First-principles data

formula & symmetry & case & functional & mean atomic volume [Å3/atom] & experiment \\
\hline
Mg$_{2}$SiO$_{4}$ & P-3m1 & -1.5% uniaxial strain along [1-100] & r2SCAN & 10.3 & unstrained Mg2SiO4 (Pnma): volume = 10.37 Å³/atom (295 K, diffraction) \\
Ag$_{3}$Mg$_{2}$Ba & P4/mmm & - & r2SCAN & 22.3 & - \\
Al$_{6}$As$_{3}$Sb$_{2}$Bi & C2/m & - & r2SCAN & 21.2 & - \\
Zr$_{2}$CuSb$_{3}$ & P-4m2 & +1% biaxial strain in the (001) plane & SevenNet-l3i5 (machine-learned potential) & 22.5 & unstrained Zr2CuSb3 (P-4m2): volume = 22.51 Å³/atom (diffraction) \\